Simulation summary

We ran r2SCAN on Ga$_3$Ba$_2$TlTe$_2$Se$_6$ in P2/m and found that its mean atomic volume is 32 Å^3/atom. When BiNb$_2$Ta$_2$Se in Pmma is calculated with r2SCAN, the mean atomic volume is 22 Å^3/atom. We ran r2SCAN on CuAg$_{24}$Sr$_7$F$_{48}$ in Pm and found that its mean atomic volume is 16 Å^3/atom. When MgLi$_4$N$_2$ in C2/m is calculated with r2SCAN, the mean atomic volume is 11 Å^3/atom. When ScHf4Ir2Cu3Sn5 in C2 is calculated with r2SCAN, the mean atomic volume is 20 Å^3/atom. We ran r2SCAN on GaAu$_2$Sc in Amm2 and found that its mean atomic volume is 19 Å^3/atom. In the lab, NbSi2 (P6222) shows a volume of 14.60 Å³/atom (diffraction). When niobium disilicide (NbSi$_2$) in Fddd is calculated with r2SCAN, the mean atomic volume is 15 Å^3/atom. We ran r²SCAN+U on Bi$_2$BaO$_4$ in C2/m and found that its mean atomic volume is 22 Å^3/atom. When CoFeHf in Imma is calculated with r2SCAN, the mean atomic volume is 14 Å^3/atom. When Zr$_3$Hf$_2$RbN$_6$ in P$\bar{3}$m1 is calculated with r2SCAN, the mean atomic volume is 13 Å^3/atom. When PdCd7P16 in P1 is calculated with r²SCANh, the mean atomic volume is 23 Å^3/atom. When W$_2$Ti$_{13}$O$_{32}$ in C2 is calculated with r²SCAN+rVV10, the mean atomic volume is 12 Å^3/atom. When AlTaN2 in P63/mmc is calculated with r2SCAN, the mean atomic volume is 9 Å^3/atom. We ran rev-vdW-DF2 on BaH$_2$S$_4$ in P2$_1$ and found that its mean atomic volume is 21 Å^3/atom. Experimentally, Bi2Te3 (R-3m) has a volume of 33.87 Å³/atom (diffraction). When bismuth(III) telluride (Bi$_2$Te$_3$) in R$\bar{3}$m is calculated with r²SCAN+rVV10, the mean atomic volume is 38 Å^3/atom. When HgHfSc$_3$B$_7$ in P$\bar{3}$m1 is calculated with r2SCAN, the mean atomic volume is 11 Å^3/atom.